Within r²SCAN0, body-centered orthorhombic beryllium hydride is found to have a lattice constant a of 4.098 Å, a unit cell dimension b of 8.938 Å and a c of 7.624 Å. Experiment gives it a = 4.16, b = 9.082, c = 7.707 Å (diffraction, on the paper's own axes).
defect chalcopyrite zinc gallium selenide was studied in LAK, where its lattice constant a equals 5.658 Å and its c equals 11.076 Å. Experiment gives ZnGa2Se4 (I-4) a = 5.496, c = 10.99 Å (defect chalcopyrite, 298 K, structure uncertain).